RuBC [P63mc] was studied in optB86b-vdW, where its density of states within about 0.2 eV of the Fermi level equals 0.582 states/eV per atom.
Within DFT (PBEsol), Sn2CGe [Pmn21] is found to have a density of states within about 0.2 eV of the Fermi level of 0.091 states/eV per atom.
Within DFT (PBEsol), Pb2TiTaO6 [I4/m] (on the lattice of Ca2TiTaO6) is found to have a density of states within about 0.2 eV of the Fermi level of 0.259 states/eV per atom.
MoRu [P-6m2] was studied in DFT (r2SCAN), where its density of states within about 0.2 eV of the Fermi level equals 0.854 states/eV per atom and its mean Fermi velocity equals 5.260 10⁵ m/s.
Mo2Al2Cu [I4mm] was studied in DFT (PBE), where its density of states within about 0.2 eV of the Fermi level equals 0.659 states/eV per atom.
δ′-Ti2N (at a pressure of 7.5 GPa) was studied in DFT (PBE), where its density of states within about 0.2 eV of the Fermi level equals 0.425 states/eV per atom.
Experimentally, unstrained CoFe (Pm-3m) has an ordered moment of 2.9 μB (for Fe). CoFe [C2/m] (uniaxial strain ∥ [010]: +4.5%) was studied in DFT (PBE), where its density of states within about 0.2 eV of the Fermi level equals 0.892 states/eV per atom, its spin polarisation near the Fermi level equals -67.48 %, its largest spin moment on one atom equals 2.621 μB, its energy relative to the unstrained cell equals 16.04 meV/atom and its uniaxial stress, positive in tension equals 10.18 GPa.
Within DFT (PBE), SnTe [Fm-3m] (fixed GeTe cell) (remark: doubtful) is found to have a density of states within about 0.2 eV of the Fermi level of 0.110 states/eV per atom.
Within DFT (PBEsol), θ-TaN [P-6m2] is found to have a density of states within about 0.2 eV of the Fermi level of 0.037 states/eV per atom.
Within TPSS, HfTa2NbN4 [Cmmm] is found to have a density of states within about 0.2 eV of the Fermi level of 0.383 states/eV per atom.
FeCoPtNi [Pmmm] was studied in DFT (PBEsol), where its density of states within about 0.2 eV of the Fermi level equals 0.732 states/eV per atom, its mean Fermi velocity equals 3.661 10⁵ m/s, its spin polarisation near the Fermi level equals -47.53 % and its largest spin moment on one atom equals 2.894 μB.
Within MS2, Ti2PBr [P-6m2] (+2% equibiaxial strain in (0001), other strain components zero) is found to have a density of states within about 0.2 eV of the Fermi level of 0.727 states/eV per atom and a mean Fermi velocity of 2.084 10⁵ m/s.
WRhCd2 [Fm-3m] (on the lattice of MnRhCd2) was studied in DFT (r2SCAN), where its density of states within about 0.2 eV of the Fermi level equals 1.969 states/eV per atom and its mean Fermi velocity equals 1.507 10⁵ m/s.
Within DFT (PBEsol), Si4C3Ge [Cm] (uniaxial ε_[100] = -4.5%, ε_⊥ = 0) is found to have a density of states within about 0.2 eV of the Fermi level of 0.138 states/eV per atom and a uniaxial stress, positive in tension of -16.76 GPa.
PdPtGeSi [Pm] was studied in DFT (PBEsol), where its density of states within about 0.2 eV of the Fermi level equals 0.240 states/eV per atom.
Within DFT-LDA, MgGePb2N4 [I-4] (fixed MgGeSn2N4 cell) (remark: doubtful: the average over energy may be far from the value at the Fermi level itself, and can even change the other way) is found to have a density of states within about 0.2 eV of the Fermi level of 0.130 states/eV per atom.
Sb2S2Te [I4/mmm] (at 4.5 GPa) was studied in TPSS (remark: doubtful), where its density of states within about 0.2 eV of the Fermi level equals 0.111 states/eV per atom.
Within DFT (PBEsol), HfVO4 [P4/mmm] (at a pressure of 6 GPa) is found to have a density of states within about 0.2 eV of the Fermi level of 0.344 states/eV per atom, a spin polarisation near the Fermi level of 100 % and a largest spin moment on one atom of 1.070 μB.
Within DFT-LDA, WAg [Cmmm] is found to have a density of states within about 0.2 eV of the Fermi level of 0.628 states/eV per atom and a mean Fermi velocity of 5.903 10⁵ m/s.
Zr3Ti2N5 [C2/m] (+6.75% shear strain between [001] and [010]) was studied in revPBE, where its density of states within about 0.2 eV of the Fermi level equals 0.393 states/eV per atom.
Within AM05, MnCrO2 [I41/amd] is found to have a density of states within about 0.2 eV of the Fermi level of 0.327 states/eV per atom, a spin polarisation near the Fermi level of -4.32 % and a largest spin moment on one atom of 4.150 μB.
Within DFT (PBEsol), Ag5AsBr2 [R-3m] (at 1 GPa) is found to have a density of states within about 0.2 eV of the Fermi level of 0.221 states/eV per atom.
BaTi3O6 [P4/mmm] was studied in vdW-DF-cx, where its density of states within about 0.2 eV of the Fermi level equals 0.397 states/eV per atom, its spin polarisation near the Fermi level equals 59.93 % and its largest spin moment on one atom equals 1.515 μB.
Within DFT (PBE), Zn2Ge [Fd-3m] is found to have a density of states within about 0.2 eV of the Fermi level of 0.346 states/eV per atom.
SnReSe4 [P2/m] was studied in rev-vdW-DF2, where its density of states within about 0.2 eV of the Fermi level equals 0.670 states/eV per atom, its spin polarisation near the Fermi level equals 16.96 % and its largest spin moment on one atom equals 0.730 μB.
EuZnAlP2 [P21/m] (uniaxial strain ∥ [010]: +2.25%) was studied in DFT (PBE) (remark: doubtful), where its density of states within about 0.2 eV of the Fermi level equals 0.302 states/eV per atom, its spin polarisation near the Fermi level equals 19.18 % and its energy relative to the unstrained cell equals 2.166 meV/atom.
Within DFT (r2SCAN), GeAs2S2Te2 [I-4m2] is found to have a density of states within about 0.2 eV of the Fermi level of 0.265 states/eV per atom.
Cu2OSe [P-4m2] was studied in DFT (r2SCAN), where its density of states within about 0.2 eV of the Fermi level equals 0.435 states/eV per atom and its mean Fermi velocity equals 4.644 10⁵ m/s.
Experimentally, TiAl3 (tI8, I4/mmm) has a shear modulus of 93 GPa (polycrystal, average of single-crystal constants). Experimentally, TiAl3 (I4/mmm) has a Young's modulus of 215 GPa and a Poisson's ratio of 0.16 (single crystal). L12 TiAl3 [Pm-3m] was studied in DFT (PBEsol), where its density of states within about 0.2 eV of the Fermi level equals 0.578 states/eV per atom, its shear modulus (Hill average) equals 74.76 GPa, its Young's modulus (Hill average) equals 183.5 GPa, its energy relative to the I4/mmm structure equals 27.09 meV/atom, its Poisson's ratio (Hill average) equals 0.227 and its longitudinal speed of sound in a polycrystal equals 7.806 km/s.
Within DFT (r2SCAN), TaWS2Se2 [P-6m2] (uniaxial strain ∥ [11-20]: +1.6%) is found to have a density of states within about 0.2 eV of the Fermi level of 0.409 states/eV per atom.
GdScFe4 [F-43m] was studied in DFT (r2SCAN) (remark: not the ground state), where its density of states within about 0.2 eV of the Fermi level equals 0.839 states/eV per atom, its spin polarisation near the Fermi level equals -67.40 % and its largest spin moment on one atom equals 6.522 μB.
CrZrCN [P4/mmm] was studied in revTPSS (remark: not the ground state), where its density of states within about 0.2 eV of the Fermi level equals 0.351 states/eV per atom, its mean Fermi velocity equals 3.902 10⁵ m/s, its spin polarisation near the Fermi level equals 47.71 % and its largest spin moment on one atom equals 2.514 μB.